Crystal & Symmetry & System & Theory & Remark & Result & expt. \\
\hline
CuGaI4 & I-4 & +2.25% biaxial strain in the (001) plane, other dimensions held & PBEsol & - & hole effective mass (harmonic mean over directions) 0.801 m₀; strain energy 1.413 meV/atom; mean in-plane stress σ∥ (positive = tensile) 0.294 GPa & - \\
monoclinic AuCuSnBi & P2/m & uniaxial [010] strain of -0.8% & PBE & doubtful & uniaxial stress (+ tensile, − compressive) -0.345 GPa & - \\
GaSe & - & 2D form & HSE06@PBE & - & calculated Eg 2.96 eV & - \\
rhombohedral Sb2S3 & R-3m & biaxial ε∥ = -0.75%, (0001) plane & PBE+D3(BJ) & - & volume per atom 23.4 A^3/atom & unstrained Sb2S3 (Pnma): volume 24.37 Å³/atom (diffraction) \\